Calculated properties

| Crystal | Symmetry | System | Theory | Remark | Result | expt. |
|---|---|---|---|---|---|---|
| ScCu2GaO4 (scandium copper gallium oxide) | P-3m1 | - | PBEsol | - | elastic constant C33 440.7 GPa; elastic constant C44 22.87 GPa; Poisson's ratio (Hill average) 0.353; longitudinal speed of sound in a polycrystal 6.400 km/s; transverse speed of sound in a polycrystal 3.052 km/s; elastic Debye temperature 449.0 K | - |
| TiSnTaS6 (titanium tin tantalum sulfide) | P3m1 | - | PBE+D3(BJ) | - | formation energy -1.01 eV per atom | - |
| Li3Ti8O16 (lithium titanium oxide) | P-4m2 | - | CHGNet 0.3.0 (machine-learned potential) | - | volume 11.2 Å³ per atom | - |
| h-BN | P63/mmc | -1.5% biaxial strain in the (0001) plane | GFN1-xTB (tight binding) | - | mean electron effective mass 0.71 electron masses | - |
| ordered Si0.5Ge2.5N4 | Pm | ε_biax = -1.5% in the (001) plane | r²SCAN | - | lattice constant a 7.846 Å; lattice constant b 3.006 Å; lattice constant c 8.020 Å; density 5.062 g/cm³; mean distance to the nearest neighbour 1.794 Å; shortest distance from N to its first shell of neighbours 1.733 Å | - |
| Mg2ZrTiO6 | P4/mmm | - | PBEsol | - | formation energy -2.55 eV per atom | - |
| CoPd3 | Pm-3m | at 4 GPa | MACE-MPA-0 (machine-learned potential) | - | volume 14.2 Å³ per atom | - |
| Zr2WTiO8 (zirconium tungsten titanium oxide) | Pm | - | LDA | doubtful | density of states within about 0.4 eV of the Fermi level 0.428 states/eV per atom | - |
| rhombohedral double perovskite Ba2BiTaO6 | - | -1% [0001] uniaxial strain | PBE0@PBE | - | calculated band gap 4.32 eV | Ba2BiTaO6 (R-3): band gap 3.2 eV (film, 40 nm, optical absorption) |
| ordered Sn0.25Si0.75C | Amm2 | +1.6% [100] uniaxial strain, lateral dimensions fixed | PBEsol | - | mean distance to the nearest neighbour 1.922 Å; shortest distance from Sn to its first shell of neighbours 2.084 Å; longest distance from Sn to its first shell of neighbours 2.115 Å | - |
| Sn3Si2C3 | Amm2 | - | PBE | - | formation energy 0.83 eV per atom | - |
| Re2Se4Cl5 | P1 | - | LDA | doubtful | hole mass (harmonic mean over directions) 3.429 m_e | - |
| Ge3Si | P-6m2 | +2% uniaxial strain along [0001] | Tersoff (force field) | - | lowest optical phonon at the zone centre (negative if imaginary) 77.58 cm⁻¹ | - |
| hexagonal InN | - | +3% [0001] uniaxial strain | PBE | - | energy relative to the unstrained cell 7.527 meV/atom; uniaxial stress, positive in tension 5.263 GPa | - |
| wurtzite GaP | - | +1.6% [11-20] uniaxial strain | r2SCAN+D4 | - | mean electron effective mass 0.33 electron masses | unstrained GaP (F-43m): electron mass 0.35 m_e (298 K) |
| WC-type NbN | P-6m2 | +1.5% shear strain between [0001] and [1-100] | PET-MAD-S 1.6 (machine-learned potential) | - | energy relative to the unstrained cell 1.433 meV/atom; shear stress 2.908 GPa | - |